Computed values

Ag3PS4 in Pmn21 was studied in hybrid DFT (HSE06), where its average volume per atom equals 21.9 Å^3/atom. In the lab, it shows a volume of 21.32 Å³/atom (diffraction).

rhombohedral TiIn2AlO6 in R3 was studied in DFT (PBEsol), where its average volume per atom equals 10.8 Å^3/atom.

orthorhombic Ca8Pd6CuAg in Fmm2 (-3% (100) biaxial strain) was studied in DFT (r2SCAN), where its average volume per atom equals 23.2 Å^3/atom.

Within PET-OMat-S (machine-learned potential), monoclinic CrV2Te4 in Cm (remark: doubtful: it relaxed to a cell whose proportions differ from the given one's by over 8%) is found to have an average volume per atom of 24.3 Å^3/atom.